DFT results

Formula, Symmetry, System, experiment, Method, Remark, Result
AgAu3, P-3m1, -, -, PBE+D3(BJ), -, density of electronic states g(E) within roughly 0.2 eV on either side of the Fermi level 0.281 states/eV per atom; average band velocity magnitude at EF 12.70 10⁵ m/s
rock-salt TaC, Fm-3m, at 8 GPa, -, LDA (VWN), -, density of electronic states g(E) within roughly 0.2 eV on either side of the Fermi level 0.304 states/eV per atom; average band velocity magnitude at EF 9.852 10⁵ m/s
LaB6, Pm-3m, "-2.4% biaxial strain in the (001) plane, other dimensions held", -, GGA-PBE, -, density of electronic states g(E) within roughly 0.2 eV on either side of the Fermi level 0.125 states/eV per atom; elastic strain energy 19.65 meV/atom; avg. in-plane stress (+ = tension) -13.34 GPa
Ti3W3Al2, #155, -, -, GGA-PBE, -, density of electronic states g(E) within roughly 0.2 eV on either side of the Fermi level 1.127 states/eV per atom
ZrTiC, #160, -, -, revPBE, -, density of electronic states g(E) within roughly 0.2 eV on either side of the Fermi level 0.535 states/eV per atom; average band velocity magnitude at EF 3.283 10⁵ m/s
CaNi2Si2, I4/mmm, -, -, GGA-PBE, -, density of electronic states g(E) within roughly 0.2 eV on either side of the Fermi level 0.576 states/eV per atom
fluorite-type AuIn2, -, "[001] axis strained by +1%, remaining dimensions unchanged", -, r²SCAN, -, "density of electronic states g(E) within roughly 0.2 eV on either side of the Fermi level 0.333 states/eV per atom; average band velocity magnitude at EF 12.07 10⁵ m/s; elastic strain energy 0.438 meV/atom; uniaxial stress (+ tensile, − compressive) 0.754 GPa"
tetragonal LaC2, #139, at 4 GPa, -, GGA-PBEsol, -, density of electronic states g(E) within roughly 0.2 eV on either side of the Fermi level 0.317 states/eV per atom; average band velocity magnitude at EF 7.605 10⁵ m/s; polarization-averaged intraband plasma energy 5.920 eV; basal-plane Drude plasma energy ħω_p 5.539 eV; c-axis Drude plasma frequency 6.617 eV; orientation-averaged ρλ product 11.92 10⁻¹⁶ Ω m²
ScAg2, #139, in the unit cell of ScCu2, -, optB86b-vdW, -, density of electronic states g(E) within roughly 0.2 eV on either side of the Fermi level 0.330 states/eV per atom; average band velocity magnitude at EF 5.597 10⁵ m/s
YPb3, #221, in the unit cell of YIn3, -, LDA, doubtful, density of electronic states g(E) within roughly 0.2 eV on either side of the Fermi level 0.467 states/eV per atom; average band velocity magnitude at EF 6.687 10⁵ m/s
NbCo2Al, #123, in the unit cell of NbRu2Al, unstrained NbCo2Al (Fm-3m): ordered moment = 0.67 μB (for Co), WC, -, density of electronic states g(E) within roughly 0.2 eV on either side of the Fermi level 0.610 states/eV per atom; average band velocity magnitude at EF 2.714 10⁵ m/s; spin polarization around the Fermi energy 68.62 %; largest local spin magnetic moment μ_spin 1.025 Bohr magnetons
ScAg2In, Fm-3m, -, -, GGA-PBEsol, -, density of electronic states g(E) within roughly 0.2 eV on either side of the Fermi level 0.390 states/eV per atom; average band velocity magnitude at EF 6.204 10⁵ m/s; arithmetic mean of the Voigt and Reuss shear moduli 30.11 GPa; polycrystalline Young's modulus (Hill) 82.10 GPa; C11 110.5 GPa; C12 94.66 GPa
cubic ReO3, Pm-3m, at 20 GPa, -, GGA-PBE, doubtful, density of electronic states g(E) within roughly 0.2 eV on either side of the Fermi level 0.199 states/eV per atom
B11 ZrAg, P4/nmm, +2.4% uniaxial strain along [110], -, GGA-PBEsol, -, "density of electronic states g(E) within roughly 0.2 eV on either side of the Fermi level 0.569 states/eV per atom; average band velocity magnitude at EF 4.651 10⁵ m/s; polarization-averaged intraband plasma energy 4.497 eV; orientation-averaged ρλ product 12.89 10⁻¹⁶ Ω m²; elastic strain energy 5.096 meV/atom; uniaxial stress (+ tensile, − compressive) 3.384 GPa"
NiSi2, #225, "[001], [110] shear strain component = +3%", -, LDA, -, density of electronic states g(E) within roughly 0.2 eV on either side of the Fermi level 0.297 states/eV per atom; average band velocity magnitude at EF 6.537 10⁵ m/s
rock-salt ScAs, -, "+2% (001) biaxial strain, out-of-plane dimension fixed", -, GGA-PBEsol, -, density of electronic states g(E) within roughly 0.2 eV on either side of the Fermi level 0.139 states/eV per atom; polarization-averaged intraband plasma energy 2.942 eV; basal-plane Drude plasma energy ħω_p 2.903 eV; c-axis Drude plasma frequency 3.019 eV; orientation-averaged ρλ product 40.82 10⁻¹⁶ Ω m²; ρλ perpendicular to the c-axis 41.73 10⁻¹⁶ Ω m²
Mo2AsN, #187, -, -, r²SCAN, -, density of electronic states g(E) within roughly 0.2 eV on either side of the Fermi level 0.519 states/eV per atom; average band velocity magnitude at EF 4.554 10⁵ m/s; arithmetic mean of the Voigt and Reuss shear moduli 135.2 GPa; polycrystalline Young's modulus (Hill) 345.0 GPa; C11 389.3 GPa; C12 133.8 GPa
L10 TiGa, P4/mmm, -, -, r²SCAN, -, density of electronic states g(E) within roughly 0.2 eV on either side of the Fermi level 0.601 states/eV per atom; average band velocity magnitude at EF 4.772 10⁵ m/s
TiTaRu2, #123, -, -, GGA-PBEsol, -, density of electronic states g(E) within roughly 0.2 eV on either side of the Fermi level 0.777 states/eV per atom; average band velocity magnitude at EF 3.150 10⁵ m/s; arithmetic mean of the Voigt and Reuss shear moduli 79.07 GPa; polycrystalline Young's modulus (Hill) 214.8 GPa; C11 354.1 GPa; C12 168.5 GPa
TaRhCo2, #123, -, -, GGA-PBE, -, density of electronic states g(E) within roughly 0.2 eV on either side of the Fermi level 0.877 states/eV per atom; average band velocity magnitude at EF 2.930 10⁵ m/s; arithmetic mean of the Voigt and Reuss shear moduli 139.2 GPa; polycrystalline Young's modulus (Hill) 352.3 GPa; C11 387.9 GPa; C12 199.8 GPa
AlB2-type MgB2, P6/mmm, -1% uniaxial strain along [11-20], -, LDA (VWN), -, density of electronic states g(E) within roughly 0.2 eV on either side of the Fermi level 0.232 states/eV per atom; average band velocity magnitude at EF 8.431 10⁵ m/s
Heusler TiCu2In, #225, -, -, rev-vdW-DF2, -, density of electronic states g(E) within roughly 0.2 eV on either side of the Fermi level 0.480 states/eV per atom; average band velocity magnitude at EF 4.449 10⁵ m/s
NiAs-type VP, #194, -, -, TPSS, -, density of electronic states g(E) within roughly 0.2 eV on either side of the Fermi level 0.576 states/eV per atom
B2 SbIn, -, -, -, GGA-PBE, -, density of electronic states g(E) within roughly 0.2 eV on either side of the Fermi level 0.613 states/eV per atom; average band velocity magnitude at EF 10.66 10⁵ m/s